Calculated properties

La2YAl3O9 (Cmmm), +3% biaxial strain in the (001) plane / PBE / energy relative to the unstrained structure: 20.15 meV/atom / mean in-plane stress σ∥ (positive = tensile): 9.698 GPa
Pb2HfTiO6 (P4mm) / MACE-MPA-0 (machine-learned potential) / lowest q = 0 optical phonon frequency ν_opt (minus sign if imaginary): 18.24 cm⁻¹
Ga3AlIn2N6 (P31m), +1.5% [1-100] uniaxial strain / PBEsol / harmonic mean of the directional hole effective masses: 0.368 m0 / energy relative to the unstrained structure: 1.972 meV/atom / uniaxial stress (tension positive): 3.371 GPa
Hf2ZrMoO8 (P2) / PET-OMat-S (machine-learned potential) / bulk modulus K: 166 GPa
AgInBi2 (P-6m2) / LDA / computed VBM–CBM gap: 0.00 eV
B11 TiCu, ε_biax = +0.5% in the (100) plane / EAM (force field) / average volume per atom: 14.9 A^3/atom [measured: unstrained TiCu (P4/nmm): volume = 14.22 Å³/atom (diffraction)]
Ta2Nb2Se5Te3 (P3m1) / PBE+D3(BJ) / heat of formation: -0.64 eV per atom
SrMgVO4 (I4mm), pressurized to 15 GPa / optB88-vdW / density of electronic states g(E) within roughly 0.2 eV on either side of the Fermi level: 0.295 states/eV per atom / spin polarization around the Fermi energy: 82.65 % / largest local magnetic moment (spin contribution): 0.730 Bohr magnetons
wurtzite InSb / PBEsol / average volume per atom: 34.7 A^3/atom [measured: InSb (F-43m): volume = 33.98 Å³/atom (diffraction)]
damiaoite (PtIn2), ε_biax = -2% in the (001) plane / r2SCAN / density of electronic states g(E) within roughly 0.2 eV on either side of the Fermi level: 0.363 states/eV per atom / average electron speed at the Fermi level: 11.79 10⁵ m/s / energy relative to the unstrained structure: 6.954 meV/atom / mean in-plane stress σ∥ (positive = tensile): -2.574 GPa
Cu6GaBi (P-6m2), -1% biaxial strain in the (0001) plane / PET-OMat-S (machine-learned potential) / average volume per atom: 14.3 A^3/atom
zinc-blende GaAs (F-43m), -0.75% biaxial strain in the (110) plane / GFN1-xTB (tight binding) / average volume per atom: 23.9 A^3/atom [measured: unstrained GaAs (F-43m): volume = 22.59 Å³/atom (diffraction)]
WTiP2Cl2 (P-6m2), on the lattice of WCrP2Cl2 / PBEsol / density of electronic states g(E) within roughly 0.2 eV on either side of the Fermi level: 0.728 states/eV per atom
wurtzite MgTe (P63mc), +1.6% biaxial strain in the (11-20) plane / r2SCAN+rVV10 / energy relative to the unstrained structure: 3.099 meV/atom / mean in-plane stress σ∥ (positive = tensile): 0.954 GPa
ZrTiV2N4 (P2/m) / r2SCAN (remark: doubtful) / heat of formation: -1.53 eV per atom
YBaCuFeO5 (P4mm), +3% uniaxial strain along [001], other dimensions held / MACE-MPA-0 (machine-learned potential) (remark: doubtful: it relaxed to a cell whose proportions differ from the given one's by over 8%) / energy relative to the unstrained structure: 3.879 meV/atom / uniaxial stress (tension positive): 2.959 GPa
pyrite-type NiS2 (Pa-3), ε_biax = +1% in the (001) plane / LDA / density of electronic states g(E) within roughly 0.4 eV on either side of the Fermi level: 0.687 states/eV per atom / energy relative to the unstrained structure: 1.711 meV/atom / mean in-plane stress σ∥ (positive = tensile): 1.997 GPa
InB2N3 (Cmcm), pressurized to 4 GPa / rev-vdW-DF2 / average volume per atom: 10.4 A^3/atom
HfZrGe2O8 (I-4m2) / PBEsol (remark: without LO-TO splitting) / highest Γ-point phonon frequency: 887 cm⁻¹
Ba3HfSn2O9 (P-3m1) / SevenNet-l3i5 (machine-learned potential) / c44: 93.31 GPa
PdNi (P-6m2), ε_biax = -1.5% in the (10-10) plane / AM05 / average volume per atom: 12.5 A^3/atom
LaF3 (Pnma), uniaxial ε_[100] = +1%, ε⊥ = 0 / PBE (remark: doubtful: the result may have an error that comes from the set-up or the analysis) / harmonic mean of the directional hole effective masses: 7.777 m0
Sr3TiMoO7 (I4mm) / WC / density of electronic states g(E) within roughly 0.4 eV on either side of the Fermi level: 0.231 states/eV per atom
V10Ga3Sn3 (P-62m) / PBE / largest local magnetic moment (spin contribution): 0.010 Bohr magnetons
ScInN2 (P2/m) / HSE06 / computed VBM–CBM gap: 2.36 eV
ScAlAs2 (P4/mmm) / PET-OMat-S (machine-learned potential) / arithmetic mean of the Voigt and Reuss shear moduli: 42.59 GPa / aggregate Young's modulus Y (VRH): 108.6 GPa / c11: 144.3 GPa / c12: 60.79 GPa / c13: 42.77 GPa / c33: 142.4 GPa
GeTi3O8 (P3) / PBE (remark: doubtful: it includes the strain energy of another functional's geometry) / heat of formation: -2.67 eV per atom
D023 HfAl3 (I4/mmm) / PET-MAD-S 1.6 (machine-learned potential) / average volume per atom: 16.9 A^3/atom
theta-Al2O3, +1% [001] uniaxial strain / PBEsol (remark: without LO-TO splitting) / highest Γ-point phonon frequency: 808 cm⁻¹ [measured: unstrained Al2O3 (corundum, R-3c): highest zone-centre phonon = 751 cm⁻¹ (ceramic, Raman backscattering)]
FeCo2O4 (Fd-3m) / PET-OMat-S (machine-learned potential) / longitudinal sound velocity vl (polycrystalline): 7.234 km s⁻¹ / isotropic aggregate VS: 3.535 km s⁻¹ / ΘD (elastic): 549.6 K
CaGa2Se4 (I-4) / HSE06@PBE / computed Eg^dir: 3.156 eV
CeZr (R-3m) / PBEsol (remark: doubtful) / c-axis length: 16.13 Å